According to r2SCAN+D4, orthorhombic GeS (Pnma) has a calculated band gap of 0.78 eV. Measurements on it find a band gap of 1.6 eV.
At the r2SCAN meta-GGA level, WTa3In3KO12 (R-3m) shows a volume of 14.7 Å³/atom.
According to r2SCAN+U, TiO2(B) has a net magnetic moment of 0.00 μB/atom.
At the r2SCAN meta-GGA level, the (21-30) surface of PtIn (P63/mmc) shows a surface energy of 1.11 J/m2.
At the the study of doping limits (r2SCAN, against HSE06's band edges) level, GaNa3As2 (Ibam) shows a n-type doping limit below the conduction-band bottom of -0.01 eV.
At the HSE06 hybrid DFT level, SrBa5O6 (C2/m) shows a calculated least direct gap of 3.48 eV and a calculated band gap with spin-orbit coupling of 3.44 eV.
At the r2SCAN meta-GGA level, Sc3Si2S (0 0 1) (Pmmn) shows a work function of 3.25 eV.
At the r2SCAN+rVV10 level, Ga3ZnHgAs3Se2 (R3m) shows a calculated least direct gap of 0.43 eV.
According to r2SCAN+rVV10, MoMgO4 (P-1) has a calculated least direct gap of 4.55 eV. Experiment gives MoMgO4 (C2/m) an optical gap of 4.97 eV (the energy at which the edge's Urbach tails converge, from 100 to 500 K, by optical absorption, on a single crystal).
At the r2SCAN meta-GGA level, PtGe2 (Pa-3) shows a volume of 18.6 Å³/atom. When PtGe2 (Pnnm) is measured, the volume is 17.39 Å³/atom (diffraction).
According to r2SCAN meta-GGA, AuGd3O6 (P-1) has a formation energy of -2.90 eV/atom.
At the r2SCAN meta-GGA level, Rh2FeIn (Fm-3m) shows a net magnetic moment of 1.13 μB/atom.
According to r2SCAN meta-GGA, HfPbO3 (P21/c) has a volume of 15.2 Å³/atom. In experiments on HfPbO3 (Pbam), the volume is 13.97 Å³/atom (diffraction).
At the HSE06 hybrid DFT level, calcite-type AlBO3 (R-3c) (remark: without LO-TO splitting) shows a highest zone-center phonon frequency of 1285 cm-1.
At the DFT (PBEsol) level, the (010) surface of fergusonite LaNbO4 (C2/c) shows an ionization energy of 6.93 eV.
At the r2SCAN meta-GGA level, Cu2Pd8Mn (C2/m) shows a shear modulus of 55 GPa and a Young's modulus of 150 GPa.
According to r2SCAN meta-GGA, RuHfSb (F-43m) has a root-mean-square Fermi velocity of 3.57 10⁵ m/s, a plasma frequency along a of 4.18 eV, a plasma frequency along b of 4.18 eV and a plasma frequency along c of 4.18 eV.
According to r2SCAN+rVV10, HfVS4 (P2/m) has an exfoliation energy without the dispersion term of 4.6 meV/Å².
According to r2SCAN+U, Rh2Ni7O10 (2 -2 1) (P-1) (on: cation) has an adsorption energy of H2O on a metal or metalloid ion of -1.04 eV, an adsorption energy of NH3 on a metal or metalloid ion of -1.64 eV and an adsorption energy of H2O on a metal or metalloid ion less that of NH3 of 0.60 eV.
According to r2SCAN meta-GGA, CaNi3ZnC (P6/mmm) has a shear modulus of 63 GPa and a Young's modulus of 163 GPa.
According to RPBE, ZrSb2 (0 0 1) (P4/nmm) has an adsorption energy of CO by RPBE of -0.55 eV.
According to r2SCAN+rVV10, Ga6NiFe (1 0 0) (Pmn21) has a surface energy of 1.30 J/m2.
At the HSE06 hybrid DFT level, K2CaF4 (I4/mmm) shows a calculated band gap of 8.02 eV.
At the r2SCAN meta-GGA level, PuYN2 (R-3m) shows a density of 10.04 g/cm³, an energy above competing phases of 17 meV/atom, a cohesive energy of 5.99 eV/atom and a states at Fermi level of 0.53 per eV per atom.
At the r2SCAN meta-GGA level, Pt7OsRu8VSc15 (1 1 0) (Cm) shows a surface energy of 2.02 J/m2.
At the r2SCAN meta-GGA level, MoHfSi2N5 (R3m) shows a bulk modulus of 107 GPa.
At the r2SCAN meta-GGA level, Ni6ScSi4 (P-6m2) shows a density of 6.39 g/cm³, an energy above competing phases of -19 meV/atom, a cohesive energy of 5.28 eV/atom and a states at Fermi level of 0.47 per eV per atom.
According to r2SCAN meta-GGA, Au2LaCsSb2 (P63/mmc) has a volume of 32.1 Å³/atom.
According to r2SCAN+rVV10, Bi2K6O (Amm2) has a shear modulus of 9 GPa and a Young's modulus of 21 GPa.
According to r2SCAN meta-GGA, BeZnO2 (I-42d) has a net magnetic moment of 0.00 μB/atom.
According to r2SCAN meta-GGA, a neutral vacancy on the Se sublattice in AlYbSrLiSbSe2 (R-3m) (Se-rich regime) has a formation energy of 5.20 eV.
According to r2SCAN meta-GGA, Pt9Rh24Ta7 (P-6m2) (remark: the magnetic order is undecided) has a largest atomic moment of 0.29 μB, a magnetisation of 0.03 T, a size of the spin polarisation at Fermi level of 2 % and a lead of parallel spins over the best other order of 0.0 meV per magnetic atom.